Calculated properties

cubic cesium lead fluoride (space group Pm-3m, #221) was studied in r2SCAN meta-GGA, where its volume per atom equals 22.6 Å3/atom. As measured, it has a volume of 21.77 Å³/atom (diffraction). Within HSE06 hybrid DFT, orthorhombic CaMgO10Ti4 (space group Amm2, #38) is found to have a volume per atom of 13.9 Å3/atom. Within MACE-MPA-0 (machine-learned potential), orthorhombic Co2O4PdSi (space group Fmm2, #42) is found to have a volume per atom of 12.2 Å3/atom. Within r2SCAN+D3(BJ), rhombohedral As4Te3 (space group R-3m, #166) (+3% strain applied along the [0001] axis) is found to have a volume per atom of 26.3 Å3/atom.